compound	space group	system	functional	remark	result	lab value
BeSiO3	Ibam	temperature: 300	hybrid DFT (HSE06)	-	lattice thermal conductivity in its best direction at 300 K by the Boltzmann equation in HSE06 37.71 W/(m K); mean lattice thermal conductivity with one isotope of each element at 300 K by the Boltzmann equation in HSE06 30.84 W/(m K); share of the heat-carrying phonons' scattering that is by four-phonon collisions at 300 K by the Boltzmann equation in HSE06 9.7 %; free path beyond which half of the heat is carried at 300 K by the Boltzmann equation in HSE06 96.2 nm; lattice thermal conductivity along a at 300 K by the Boltzmann equation in HSE06 37.71 W/(m K); lattice thermal conductivity along b at 300 K by the Boltzmann equation in HSE06 25.97 W/(m K)	-
B-V2O5	C2/c, no. 15	temperature: 900, bands: hse06, carriers: electrons, doping: 19	strained cells' stresses (r²SCAN+rVV10)	-	longitudinal modulus, as AMSET was given it 237 GPa	-
InTlS2	R-3m, no. 166	-	hybrid DFT (HSE06)	-	calculated least direct gap 1.87 eV	InTlS2 (monoclinic layered, C2/c): smallest direct gap 2.28 eV (300 K, optical measurements)
RhLa6O12	R-3, no. 148	-	hybrid DFT (HSE06)	without scattering by spins	lattice thermal conductivity along a at 300 K by the Boltzmann equation in HSE06 2.26 W/(m K); lattice thermal conductivity along b at 300 K by the Boltzmann equation in HSE06 2.26 W/(m K); lattice thermal conductivity along c at 300 K by the Boltzmann equation in HSE06 2.77 W/(m K); mean lattice thermal conductivity with one isotope of each element at 300 K by the Boltzmann equation in HSE06 2.43 W/(m K); lattice thermal conductivity in its best direction at 300 K by the Boltzmann equation in HSE06 2.77 W/(m K)	-
Cu2Al2Te3Se	C2	-	r²SCAN+rVV10	-	lattice thermal conductivity in its best direction at 300 K by the Boltzmann equation in r2SCAN 8.72 W/(m K); rise in the lattice thermal conductivity in r2SCAN with dispersion forces at 300 K with one isotope of each element 1.9 %	-
TiO2	P-31m, no. 162	(2-1-12)-oriented surface	DFT (r2SCAN)	-	surface energy 0.94 J/m²	TiO2 (rutile, P42/mnm): mean surface energy 2.2 J/m² (anhydrous surface)
Mg3GeN	Pm-3m, no. 221	(111)-oriented surface	DFT (r2SCAN)	-	surface energy 1.09 J/m²	-
Si2B3O6N	R32	wavelength: 1064	crystal optics for second-harmonic generation (r²SCAN's bands, shifted to HSE06's gap)	-	walk-off of the best phase-matched direction at 1064 nm 4.5 degrees; birefringence at 1064 nm 0.169; shortest phase-matched harmonic 192 nm	-
wurtzite InN	-	(10-10)-oriented surface	r²SCAN+rVV10	-	surface energy 1.64 J/m²	-
NaCaI3	R3c	-	DFT (r2SCAN)	-	magnetic moment 0.00 μB per atom	-
In2Si2O7	P2_1/c, no. 14	-	r²SCANh	-	calculated band gap 4.30 eV	-
NiLuC2	Amm2, no. 38	-	DFT (r2SCAN)	-	formation energy -0.41 eV per atom	-
VMg3O4	Cmmm, no. 65	-	r²SCAN+U	-	density 4.10 g/cm³; energy above competing phases 6 meV/atom	-
In5RbTe8	I-4m2, no. 119	(110)-oriented surface	r²SCAN+rVV10	may be polar	surface energy 0.40 J/m²	-
MoTiKRbN4	Pca2_1, no. 29	(012)-oriented surface	DFT (r2SCAN)	may be polar	surface energy 1.10 J/m²	-
TiTaRe2	Fm-3m	-	r²SCAN, from the optical spectrum	-	plasma energy of the free electrons 6.78 eV	-
MoWCuO7	P-1, no. 2	-	derived from Berry phases for the Born charges (r²SCAN)	-	largest principal Born charge of Mo 9.12 e	-
Y2MnO5	C2/m	-	DFT (r2SCAN)	-	bulk modulus 152 GPa	-
Ga2BeO4	Pnma, no. 62	-	HSEsol	-	calculated band gap 4.95 eV	-
Sn4InSr	Cmmm, no. 65	(100)-oriented surface	DFT (PBEsol)	-	work function 3.49 eV	-
CrFeBi2O6	Pc, no. 7	-	r²SCAN+U	-	density 8.53 g/cm³	-
Sn3Ga8Te17	P4, no. 75	-	DFT (r2SCAN)	-	electronic permittivity by r2SCAN 12.95	-
Zr2ScN3	P4/nmm, no. 129	-	DFT (r2SCAN)	-	bulk modulus 248 GPa	-
ZnCdSi2P4	I-4, no. 82	-	hybrid DFT (HSE06)	-	calculated least direct gap 2.12 eV; calculated band gap with spin-orbit coupling 2.11 eV; density 3.69 g/cm³; energy above competing phases 11 meV/atom	-
Rh2Te	Pnma, no. 62	(112)-oriented surface	DFT (PBEsol)	-	work function 4.55 eV	-
WTa9	Cmmm, no. 65	-	DFT (r2SCAN)	-	volume 17.8 Å³ per atom	-
ilmenite-type ZnGeO3	R-3, no. 148	temperature: 300, grain: 20	Boltzmann equation in r²SCAN	-	mean lattice thermal conductivity at 300 K by the Boltzmann equation in r2SCAN 9.88 W/(m K); lattice thermal conductivity in its worst direction at 300 K by the Boltzmann equation in r2SCAN 7.29 W/(m K); ratio of the best direction's lattice thermal conductivity to the worst's at 300 K by the Boltzmann equation in r2SCAN 1.53; mean width of the phonons, as a share of their frequency, at 300 K by the Boltzmann equation in r2SCAN 1.76 %; share of the lattice thermal conductivity that is tunnelling between modes at 300 K by the Boltzmann equation in r2SCAN 3.70 %; mean lattice thermal conductivity in r2SCAN at 300 K in grains of 20 nm 3.9 W/(m K)	-
AlGa3Mn2O8	R-3m, no. 166	-	r²SCAN+U	-	largest atomic moment 4.03 μB; magnetisation 0.00 T; lead of parallel spins over the best other order -25 meV per magnetic atom	-
MgSi10N14	P21/m	temperature: 300	Boltzmann equation in r²SCAN	-	lattice thermal conductivity in r2SCAN at 300 K in the worst direction 24.54 W/(m K); mean width of the phonons, as a share of their frequency, in r2SCAN at 300 K 0.3 %; share of the lattice thermal conductivity that is tunnelling between modes at 300 K by the Boltzmann equation in r2SCAN 1.04 %	-
MgCuSb	I-4c2	(110) surface	r²SCAN+rVV10	-	surface energy 0.78 J/m²	-
Tc4GeSi	P4/mmm, no. 123	-	DFT (r2SCAN)	-	logarithmic mean energy of the phonons that couple in r2SCAN 22.6 meV; London penetration depth without defects in r2SCAN 42 nm; coherence length without defects in r2SCAN 483 nm; spread of the superconducting gap over the Fermi surface in r2SCAN 54 %; product of λ and the phonons' mean square energy in r2SCAN 294 meV²	-
YK2O2	P-3m1, no. 164	-	DFT (PBEsol)	-	resistivity at 300 K of a square wire 8 nm wide 17.1 μΩ cm	-